Calculated properties

## Cs2RbKF4 (P2/m), on the lattice of Cs2RbTlF4
HSE results
remark: without LO-TO splitting
highest zone-center phonon frequency: 230 cm⁻¹

## trigonal InNi2PdSb (P3m1, trigonal), under 2.5 GPa pressure
HSE results
remark: without LO-TO splitting
highest zone-center phonon frequency: 281 cm⁻¹

## GaN, [1-100]–[11-20] shear strain: +4.5%
PET-MAD-S 1.6 (machine-learned potential) results
remark: without LO-TO splitting
highest zone-center phonon frequency: 682 cm⁻¹
observed: unstrained GaN (P63mc): highest zone-centre phonon 692 cm⁻¹ (300 K, inelastic x-ray scattering)

## TiW2NbC2 (Pm)
GGA-PBEsol results
remark: without LO-TO splitting
highest zone-center phonon frequency: 719 cm⁻¹

## cubic AlTaW2 (Fm-3m, cubic)
GGA-PBEsol results
remark: without LO-TO splitting
highest zone-center phonon frequency: 312 cm⁻¹

## epsilon-OTi, under biaxial strain of +3% in the (0001) plane
GGA-PBEsol results
remark: without LO-TO splitting
highest zone-center phonon frequency: 540 cm⁻¹

## rhombohedral LiO6ScSn2 (R3, rhombohedral), uniaxial strain ε = +2.4% along [0001]
HSE results
remark: without LO-TO splitting
highest zone-center phonon frequency: 706 cm⁻¹

## Ni4BC (P4/mmm)
HSE results
remark: without LO-TO splitting
highest zone-center phonon frequency: 597 cm⁻¹

## tetragonal Cl2K4O (I4/mmm, tetragonal)
N12 results
remark: without LO-TO splitting
highest zone-center phonon frequency: 299 cm⁻¹

## tetragonal Ru3Zr5 (P4/mmm, tetragonal), uniaxial strain ε = -1.5% along [110]
HSE results
remark: without LO-TO splitting
highest zone-center phonon frequency: 264 cm⁻¹

## Sc3AlSi2 (Immm)
SevenNet-0 (machine-learned potential) results
remark: without LO-TO splitting
highest zone-center phonon frequency: 314 cm⁻¹

## tetragonal GaNi2 (I4/mcm, tetragonal), under 8 GPa pressure
r²SCAN results
remark: without LO-TO splitting
highest zone-center phonon frequency: 384 cm⁻¹

## monoclinic NbPd8V3 (C2/m, monoclinic)
GGA-PBEsol results
remark: without LO-TO splitting
highest zone-center phonon frequency: 233 cm⁻¹

## monoclinic Bi2O7Sn2 (C2/m, monoclinic), under 12 GPa pressure
r²SCAN results
remark: without LO-TO splitting
highest zone-center phonon frequency: 722 cm⁻¹

## tetragonal InPd2Ta (P4/mmm, tetragonal)
MACE-MPA-0 (machine-learned potential) results
remark: without LO-TO splitting
highest zone-center phonon frequency: 158 cm⁻¹

## VMo (Pm-3m)
BEEF-vdW results
remark: without LO-TO splitting
highest zone-center phonon frequency: 289 cm⁻¹

## NiPd3Si8 (Pm-3m)
SevenNet-0 (machine-learned potential) results
remark: without LO-TO splitting
highest zone-center phonon frequency: 340 cm⁻¹

## Sn3Ge3Si2 (P3m1)
GGA-PBEsol results
remark: without LO-TO splitting
highest zone-center phonon frequency: 428 cm⁻¹

## tetragonal P3Y2Zr (I4/mmm, tetragonal)
GGA-PBEsol results
remark: without LO-TO splitting
highest zone-center phonon frequency: 337 cm⁻¹

## orthorhombic MnNi4 (Immm, orthorhombic)
MACE-MPA-0 (machine-learned potential) results
remark: without LO-TO splitting
highest zone-center phonon frequency: 231 cm⁻¹

## RhAg4 (I4/m), +2.4% uniaxial strain along [001], other dimensions held
r²SCAN results
remark: without LO-TO splitting
highest zone-center phonon frequency: 163 cm⁻¹

## cubic Ir3Ni (Pm-3m, cubic)
r²SCAN results
remark: without LO-TO splitting
highest zone-center phonon frequency: 202 cm⁻¹

## tetragonal NbRuZr (I4mm, tetragonal)
HSE results
remark: without LO-TO splitting
highest zone-center phonon frequency: 275 cm⁻¹

## hexagonal HfN2Nb (P63/mmc, hexagonal)
PET-MAD-S 1.6 (machine-learned potential) results
remark: without LO-TO splitting
highest zone-center phonon frequency: 623 cm⁻¹